DFT results

H6KNaNi (F-43m, No. 216) by DFT (PBE) -> average volume per atom 12.4 Å³/atom
2H-niobium(IV) selenide (P6_3/mmc, No. 194) by r2SCAN+rVV10 -> average volume per atom 22.3 Å³/atom [lab value: volume = 21.44 Å³/atom (diffraction)]
PdSiBr7 (P-1) by r2SCAN+rVV10 -> average volume per atom 31.1 Å³/atom
AlMn2O6Rb (R-3, No. 148) by r2SCAN+rVV10 -> average volume per atom 14.0 Å³/atom
Ga2LiNaS4 (I-4, No. 82) by r2SCAN+rVV10 -> average volume per atom 21.3 Å³/atom
CdI6Tl4 (P4/mnc, No. 128) by r2SCAN+rVV10 -> average volume per atom 36.5 Å³/atom [lab value: volume = 37.12 Å³/atom (diffraction)]
thallium monosulfide (TlS) (R-3m, No. 166) by r2SCAN meta-GGA -> average volume per atom 25.3 Å³/atom [lab value: TlS (I4/mcm): volume = 25.76 Å³/atom (diffraction)]
Cu3KNa2Te3 (P-6m2, No. 187) by r2SCAN meta-GGA -> average volume per atom 25.4 Å³/atom
FeLaO2 (R-3m, No. 166) by r2SCAN+U -> average volume per atom 18.1 Å³/atom
N4OTi5 (I4/m, No. 87) by DFT (PBE) -> average volume per atom 9.7 Å³/atom
Cs4MnS5 (P-1) by r2SCAN meta-GGA -> average volume per atom 33.8 Å³/atom
Be4ReN5 (P21) by r2SCAN meta-GGA -> average volume per atom 8.8 Å³/atom
AgCrFe3Se5 (Cm, No. 8) by r2SCAN meta-GGA -> average volume per atom 22.0 Å³/atom
V3Pt (Pm-3m) by DFT (PBE) -> average volume per atom 14.0 Å³/atom [lab value: volume = 15.04 Å³/atom (diffraction)]
AgAuSe (Pnma) by r2SCAN+rVV10 -> average volume per atom 21.8 Å³/atom
C3H3S2I (P-1, No. 2) by r2SCAN+D4 -> average volume per atom 17.6 Å³/atom